{"compound": "Ge2Y2Te5", "space_group": "P-3m1, #164", "system": "(0001) plane strained biaxially by -3%", "method": "HSE06@PBE", "computed band gap [eV]": 1.23}
{"compound": "Ni2GaPO6", "space_group": "Cmcm", "method": "r2SCAN meta-GGA", "net moment [μB per atom]": 0.00}
{"compound": "Ba2SrSn3O9", "space_group": "P2/m, #10", "system": "lattice fixed to that of Ba2SrTi3O9", "method": "r2SCAN meta-GGA", "remark": "doubtful", "hole mass (harmonic mean over directions) [m_e]": 1.167}
{"compound": "β-Si3N4", "observed": "Si3N4 (amorphous): band gap 5.0 eV (stoichiometric)", "method": "HSEsol", "computed band gap [eV]": 5.68}
{"compound": "AlBNAs", "space_group": "P-6m2, #187", "method": "vdW-DF-cx", "mean electron mass [electron masses]": 0.17}
{"compound": "BaZrO3", "space_group": "I4/mcm, #140", "system": "uniaxially strained by -0.5% along [001]", "observed": "unstrained BaZrO3 (cubic perovskite, Pm-3m): smallest direct gap 4.89 eV (UV-visible transmittance)", "method": "r2SCAN meta-GGA", "computed smallest direct gap [eV]": 3.860}
{"compound": "P", "space_group": "Cmce, #64", "system": "(010) plane strained biaxially by +0.5%", "method": "PBE+D3(BJ)", "longest distance from P to its first shell of neighbours [Å]": 2.252, "strain normal to the (010) plane [%]": -0.039}
{"compound": "ordered InAs0.5Sb0.5", "space_group": "P3m1, #156", "method": "r2SCAN meta-GGA", "energy of formation [eV per atom]": -0.28}
{"compound": "SnGeSSe3", "space_group": "P3m1", "system": "-1% uniaxial strain along [1-100]", "method": "r2SCAN+D3(BJ)", "volume [Å³ per atom]": 23.7}
{"compound": "RuCoSi2", "space_group": "P21, #4", "system": "(001) plane strained biaxially by -3%", "method": "DFT (PBEsol)", "remark": "doubtful: the average over energy may be far from the value at the Fermi level itself, and can even change the other way", "density of states within about 0.2 eV of the Fermi level [states/eV per atom]": 0.711}
{"compound": "Ga3N2P", "space_group": "P3m1, #156", "system": "+2.4% (0001) biaxial strain, out-of-plane dimension fixed", "method": "DFT (PBEsol)", "density of states within about 0.4 eV of the Fermi level [states/eV per atom]": 0.051, "energy relative to the unstrained cell [meV/atom]": 13.19, "mean in-plane stress, positive in tension [GPa]": 6.545}
{"compound": "HfSiO4", "space_group": "I41md", "system": "at 20 GPa", "observed": "HfSiO4 (I41/amd) at ambient pressure: volume 10.73 Å³/atom (diffraction)", "method": "PET-OMAD-S+D3(BJ) (machine-learned potential)", "volume [Å³ per atom]": 9.3}
{"compound": "Cu2BiS3", "space_group": "P21/c, #14", "system": "+1.5% [100] uniaxial strain, lateral dimensions fixed", "method": "DFT (PBEsol)", "energy relative to the unstrained cell [meV/atom]": 0.784, "uniaxial stress, positive in tension [GPa]": 0.946}
{"compound": "As2Sb2SeTe5", "space_group": "Pm", "system": "+0.5% biaxial strain in the (001) plane", "method": "PBE+D3(BJ)", "remark": "doubtful: the k-points may have missed a band edge, or a crossing of bands", "computed smallest direct gap [eV]": 0.259}
{"compound": "YSi2NbO8", "space_group": "I-4", "system": "-1.2% biaxial strain in the (001) plane", "method": "SevenNet-l3i5 (machine-learned potential)", "volume [Å³ per atom]": 10.2}
{"compound": "NaYF4", "space_group": "R-3m, #166", "method": "DFT (PBEsol)", "shear modulus (Hill average) [GPa]": 32.08, "Young's modulus (Hill average) [GPa]": 80.21, "elastic constant C11 [GPa]": 130.5, "elastic constant C12 [GPa]": 45.24, "elastic constant C13 [GPa]": 25.22}
{"compound": "CoMo", "space_group": "Pm-3m, #221", "method": "optB88-vdW", "remark": "doubtful", "mean Fermi velocity [10⁵ m/s]": 3.040}
{"compound": "Ga2InP2Sb", "space_group": "P3m1, #156", "method": "PET-OMAD-S (machine-learned potential)", "remark": "without LO-TO splitting", "top optical phonon [cm⁻¹]": 346}
{"compound": "In3AuSn", "space_group": "Cm, #8", "system": "(001) plane strained biaxially by -1.2%", "method": "DFT (PBEsol)", "remark": "doubtful", "energy relative to the unstrained cell [meV/atom]": 1.537}
{"compound": "SnSi2O6", "space_group": "C222", "system": "+3% biaxial strain in the (100) plane", "method": "DFT (PBE)", "mean in-plane stress, positive in tension [GPa]": 3.553}
{"compound": "ordered NaTa0.5Nb0.5O3", "space_group": "P4/mmm, #123", "system": "(001) plane strained biaxially by -4.5%", "method": "DFT (PBE)", "computed smallest direct gap [eV]": 2.260}
{"compound": "Ca3GaN3", "space_group": "P4/mmm", "method": "optB88-vdW", "density of states within about 0.2 eV of the Fermi level [states/eV per atom]": 0.233}
{"compound": "CoNiSn2", "space_group": "Pmm2, #25", "method": "DFT (PBE)", "lattice constant a [Å]": 3.421, "lattice constant b [Å]": 3.703, "lattice constant c [Å]": 5.294, "density [g/cm³]": 8.791, "mean distance to the nearest neighbour [Å]": 2.554}
{"compound": "ordered Ga0.75Al0.25", "space_group": "P4/mmm, #123", "method": "DFT (PBE)", "density of states within about 0.2 eV of the Fermi level [states/eV per atom]": 0.383}
{"compound": "Sn3S4Se2", "system": "2D sheet, εyy = +1.5%, other strain components zero, y in-plane and ⊥ shortest lattice vector", "method": "DFT (PBEsol)", "mean distance to the nearest neighbour [Å]": 2.604, "height between the outermost atoms [Å]": 3.246, "shortest distance from Sn to its first shell of neighbours [Å]": 2.574, "longest distance from Sn to its first shell of neighbours [Å]": 2.712}
{"compound": "TaS2", "space_group": "R-3m, #166", "observed": "TaS2 (hexagonal, P63/mmc): density 6.86 g/cm³", "method": "rev-vdW-DF2", "lattice constant a [Å]": 3.349, "lattice constant c [Å]": 18.17, "density [g/cm³]": 6.918, "mean distance to the nearest neighbour [Å]": 2.474}
{"compound": "BaSnCl4", "space_group": "R-3m, #166", "method": "HSE06 hybrid DFT", "computed smallest direct gap [eV]": 4.833}
{"compound": "HfSiGe2", "space_group": "P-4m2", "method": "SCAN", "remark": "doubtful: it includes the strain energy of another functional's geometry", "energy of formation [eV per atom]": 0.39}
{"compound": "AgInI2", "system": "2D sheet, +1.6% uniaxial strain along the shortest lattice vector", "method": "DFT (PBE)", "computed band gap [eV]": 2.18}
{"compound": "ordered Ge0.5Si0.5CrTe3", "space_group": "R3, #146", "system": "+2.25% shear deformation between [1-100] and [11-20]", "method": "rVV10", "mean distance to the nearest neighbour [Å]": 2.595, "shortest distance from Ge to its first shell of neighbours [Å]": 2.369, "longest distance from Ge to its first shell of neighbours [Å]": 2.663}
{"compound": "CoNi2Si6", "space_group": "P-3m1, #164", "system": "(0001) plane strained biaxially by -3%", "method": "DFT (PBEsol)", "volume [Å³ per atom]": 12.2}
{"compound": "SiO2", "space_group": "P41212, #92", "system": "pressurized to 4 GPa", "observed": "SiO2 (P42/mnm) at ambient pressure: optical gap 8.75 eV (single crystal, 290 K, optical absorption threshold)", "method": "HSEsol", "computed smallest direct gap [eV]": 7.660}